Simulation summary

Task: estimate the LDA result for a neutral H vacancy in NaBH4 (P42/nmc) (24-atom cell).
Answer: total magnetic moment per cell 1 μ_B and highest spin moment of any atom 0.519 μ_B

Q: What does PBEsol give for Co₂AlSi₂ (P-3m1) (remark: doubtful: it includes the strain energy of another functional's geometry)?
A: The formation energy is -0.60 eV/atom.

Task: estimate the RPBE result for a (11-20)-oriented MgZnSSe surface (P3m1) (4.1 Å film) (remark: doubtful: it includes the strain energy of another functional's geometry).
Answer: surface formation energy 0.25 J m-2

Q: What does PBEsol give for a (100)-oriented CoPdAs surface (Pnma) (13.0 Å film)?
A: The work function φ is 4.92 eV.

Q: What does PBEsol+D3 give for Cl substituting for Se in Sb4SeTe5 (P2/m) (1 in 4) (remark: doubtful: it includes the strain energy of another functional's geometry)?
A: The ΔE_sub is -0.41 eV.

Task: estimate the PBE+D3(BJ) result for Sn₅ZnO₆ (Pm).
Answer: bulk modulus K 36 GPa

Q: What does r²SCAN+D4 give for As substituting for S (site 3 of 3) in Mg8S3Se5 (R3m) (11.1% As)?
A: The total magnetic moment per cell is 1 μ_B and the highest spin moment of any atom is 0.335 μ_B.

Task: estimate the PBEsol result for WC (Fm-3m).
Answer: V/N 10.3 Å³ per atom
When WC (P-6m2) is measured, the volume is 10.32 Å³/atom (diffraction).

Task: estimate the PBE+D3(BJ) result for a (110)-oriented zinc-blende gallium(III) antimonide surface (F-43m) (6.6 Å film).
Answer: conduction band minimum below the vacuum level 4.46 eV
When it is measured, the electron affinity is 4.06 eV (single crystal, (110) face, photoelectric threshold minus gap).

Q: What does PBE give for a (100)-oriented Te₅Se surface (C2) (5.8 Å film)?
A: The conduction band minimum below the vacuum level is 5.31 eV.

Q: What does PBEsol give for a (100)-oriented TiW₄ surface (C2/m) (6.4 Å film)?
A: The mean nearest-neighbour (NN) spacing is 2.587 Å, the film thickness (nucleus to nucleus) is 4.794 Å and the minimum distance between any two atoms is 2.543 Å.

Q: What does r²SCAN+D3(BJ) give for a sheet of Hf₂SSe₃ (Pm) (2 layers) (remark: doubtful)?
A: The conduction band minimum below the vacuum level is 5.09 eV.

Q: What does PBEsol give for the (0001) surface of hcp Fe (P63/mmc) (3.8 Å film) (remark: doubtful)?
A: The surface formation energy is 3.20 J m-2.
When Fe (Im-3m) is measured, the mean surface energy is 1.95 J/m² (in ultra high vacuum or helium).

Q: What does PBE+D3(BJ) give for a sheet of 3R-niobium(IV) sulfide (R3m) (1 layer)?
A: The energy of cleavage is 0.55 J m-2.

Q: What does PBEsol give for SrPbHf₂Si₆O₁₈ (P312)?
A: The computed bandgap energy is 4.17 eV.

Q: What does PBE give for indium-site germanium (site 3 of 5) in In₅AlN₂Sb₄ (Pm) (10% Ge)?
A: The density of states within about 0.4 eV of the Fermi energy is 0.231 states/eV per atom.

Q: What does PET-MAD-S 1.6+D3(BJ) (machine-learned potential) give for a (11-20)-oriented InGaAsSb surface (R3m) (6.6 Å film)?
A: The surface formation energy is 0.71 J m-2.

Q: What does rev-vdW-DF2 give for a sheet of In₃Se₂S (Cm) (2 layers)?
A: The computed bandgap energy is 1.05 eV.

Q: What does LAK give for the (001) surface of SrSi2 (P4132) (4.9 Å film) (remark: doubtful: it includes the strain energy of another functional's geometry)?
A: The surface formation energy is 0.87 J m-2.

Q: What does SevenNet-l3i5 (machine-learned potential) give for a (100)-oriented Ni₂InBi surface (Pmn2₁) (4.1 Å film)?
A: The surface formation energy is 0.43 J m-2.

Task: estimate the r²SCAN+rVV10+SOC result for YTh₃ (Pm-3m).
Answer: density of states within about 0.4 eV of the Fermi energy 1.438 states/eV per atom

Task: estimate the vdW-DF2 result for a (100)-oriented SrAg₂Sn₂ surface (I4/mmm) (9.2 Å film) (remark: doubtful).
Answer: density of states within about 0.2 eV of the Fermi energy 0.522 states/eV per atom

Q: What does PBEsol give for a (001)-oriented rock-salt caesium iodide surface (15.3 Å film)?
A: The surface formation energy is 0.08 J m-2.

Q: What does B3LYP give for CdHgI4 (P-4m2)?
A: The computed bandgap energy is 2.71 eV.

Q: What does r²SCAN give for Mo (Im-3m)?
A: The VRH Poisson's ratio is 0.298, the aggregate compressional wave velocity VP is 6.590 km/s, the isotropic aggregate VS is 3.536 km/s and the Debye temperature derived from elastic moduli is 470.0 K.
In the lab, it shows a Poisson's ratio of 0.293 (bcc), a longitudinal speed of sound of 6.29 km/s (293 K), a transverse speed of sound of 3.489 km/s (bcc, polycrystal) and a Debye temperature of 440 K (calorimetric, isotope 100Mo, reprocessed to remove carbon, steady-state calorimetry).

Q: What does MACE-MPA-0+D3(BJ) (machine-learned potential) give for CdSb (cadmium monoantimonide) (Pbca)?
A: The V/N is 28.8 Å³ per atom.
In the lab, it shows a volume of 28.46 Å³/atom (diffraction).

Q: What does PBE give for a neutral aluminum antisite on the copper site (site 2 of 2) in Cu₃Al (P4/mmm) (32-atom cell)?
A: The average nearest-neighbor outward relaxation at the defect site is 0.020 Å and the max. displacement of host atoms is 0.099 Å.

Task: estimate the PBE result for Pd substituting for Rh in Li2RhPtGa4 (R-3m) (under +2% of biaxial strain in the (0001) plane ({111} on the underlying cubic axes), 14.3% Pd).
Answer: unit cell dimension a 4.428 Å, lattice parameter c 21.07 Å, mean dopant–neighbour distance over the 8 closest atoms 2.713 Å and relative change in mean atomic volume 0.172 %

Task: estimate the PBE+D3(BJ) result for NbSnPtS₆ (Cm).
Answer: unit cell dimension a 12.61 Å, cell length b 3.516 Å, lattice parameter c 8.386 Å, ρ 5.566 g/cm^3, mean nearest-neighbour (NN) spacing 2.430 Å and ∠(a, c) of the conventional cell 105.9 °

Task: estimate the PBE result for the (11-20) surface of SnCdTe2 (R-3m) (8.6 Å film).
Answer: work function φ 4.29 eV

Q: What does MACE-MPA-0 (machine-learned potential) give for In3GaO6 (R32)?
A: The V/N is 12.4 Å³ per atom.

Q: What does LDA give for the (10-10) surface of IrPt (R-3m) (4.0 Å film)?
A: The mean nearest-neighbour (NN) spacing is 2.587 Å, the film thickness (nucleus to nucleus) is 4.329 Å and the minimum distance between any two atoms is 2.530 Å.